DFT results

PBE+D3(BJ) run on InVP2Br2 [P-6m2, hexagonal] finished: V/N = 22.8 Å³ per atom
PBEsol run on wurtzite InP [P63mc] finished: V/N = 25.3 Å³ per atom; vs observed: InP (F-43m): volume 25.03 Å³/atom (diffraction)
PBE run on TiNiAs [Pnma, orthorhombic] finished: V/N = 13.9 Å³ per atom
MACE-MPA-0+D3(BJ) (machine-learned potential) run on Mg5Zn2O7 [C2/m], +1.5% biaxial strain in the (100) plane finished: V/N = 9.7 Å³ per atom
rigid-ion Morse (force field) run on monoclinic ZrO2 [P21/c], -1% uniaxial strain along [001] finished: V/N = 11.7 Å³ per atom; vs observed: unstrained ZrO2 (P21/c): volume 11.70 Å³/atom (diffraction)
PBE run on L10 NiFe finished: V/N = 11.4 Å³ per atom; vs observed: volume 11.49 Å³/atom (diffraction)
PET-MAD-S 1.6 (machine-learned potential) run on VNbCB [R3m, rhombohedral], +3% uniaxial strain along [0001] finished: V/N = 10.8 Å³ per atom
SevenNet-l3i5 (machine-learned potential) run on SrZrCo4Ge4 [C2/m, monoclinic], +2.25% biaxial strain in the (010) plane finished: V/N = 16.2 Å³ per atom
PBEsol run on Zn2SnGeN4 [Pc], -2% uniaxial strain along [100] finished: V/N = 12.2 Å³ per atom
PBEsol run on CdZnSc4O8 [F-43m, cubic] finished: V/N = 12.3 Å³ per atom
r2SCAN run on monoclinic lanthanum orthotantalate finished: V/N = 13.7 Å³ per atom; vs observed: volume 13.63 Å³/atom (diffraction)
rev-vdW-DF2 run on 3R-tungsten disulphide [R3m, rhombohedral], +1% biaxial strain in the (10-10) plane finished: V/N = 18.2 Å³ per atom; vs observed: unstrained WS2 (R3m): volume 17.74 Å³/atom (diffraction)